First-principles data

alpha-cristobalite germanium dioxide (space group P41212, No. 92), (110) biaxial strain, ε = -0.8% | PBE+D3(BJ) | V/N: 14.2 A^3/atom; vs experimental value: unstrained GeO2 (P42/mnm): volume 9.26 Å³/atom (diffraction)
Fe3Pb (space group Fm-3m) | PET-OMat-S (machine-learned potential) | V/N: 14.6 A^3/atom
marcasite-type RuAs2 (space group Pnnm), +3% biaxial strain in the (001) plane | DFT (r2SCAN) | V/N: 17.6 A^3/atom; vs experimental value: unstrained RuAs2 (Pnnm): volume 16.61 Å³/atom (diffraction)
LiMgSn (space group P63/mmc) | PET-OMAD-S (machine-learned potential) | V/N: 21.6 A^3/atom